compound; space group; case; experimental value; theory; remark; result
trigonal F6FeKPd; P312; -; -; r²SCAN+U; the magnetic order is undecided; net spin moment 0.33 μB per atom
Cs2Pt3Se4; R-3m; -; -; HSEsol; -; net spin moment 0.00 μB per atom
monoclinic Ac3Fe4LaO12; Pm; element: Fe; -; PBEsol+U+V (U and V by linear response); -; DFT+U+V bandgap E_g (PBEsol functional) 3.21 eV
Li3SbS4; Pban; -; -; r²SCAN+rVV10; -; theoretical band-gap energy 2.04 eV
cubic AuCl6GaRb2; Fm-3m; -; -; HSE06 hybrid DFT; -; theoretical direct gap E_g^dir 0.57 eV
TlFeSe2; P3m1; -; TlFeSe2 (C2/m): volume = 25.75 Å³/atom (diffraction); r2SCAN meta-GGA; -; volume 27.6 Å³ per atom
La2Zr3Si4; P21/c; -; -; r2SCAN meta-GGA; -; K_0 102 GPa
monoclinic Nb2Si2Ta3W; C2; -; -; GGA-PBE; -; net spin moment 0.00 μB per atom
Li3CaMg2Bi3; Imm2; -; -; HSE06 hybrid DFT; -; theoretical band-gap energy 1.28 eV
thenardite (Na2SO4); Fddd; -; density = 2.6 g/cm³ (thenardite), cohesive energy = 2877.2 kJ/mol (298 K); GGA-PBE; -; "ρ_calc 2.55 g/cm^3; energy above the convex hull of competing phases -129 meV/atom; atomization energy per atom 4.33 eV atom⁻¹"
cubic Cl6K2NiPd; Fm-3m; -; -; r²SCAN+U+rVV10; -; volume 23.0 Å³ per atom
NaMn2CuAs2; Amm2; -; -; r2SCAN meta-GGA; -; formation energy from the elements -0.46 eV atom⁻¹
orthorhombic FeLaLiTe3; Cmcm; -; -; r2SCAN meta-GGA; -; formation energy from the elements -1.00 eV atom⁻¹
monoclinic BiRbSb; C2/m; -; -; HSE06 hybrid DFT; -; theoretical band-gap energy 0.36 eV
triclinic As4F12O4; P-1; -; -; r²SCAN+D4; -; formation energy from the elements -1.99 eV atom⁻¹
orthorhombic BaPbSr; Pnma; -; -; r²SCAN+rVV10; -; formation energy from the elements -0.76 eV atom⁻¹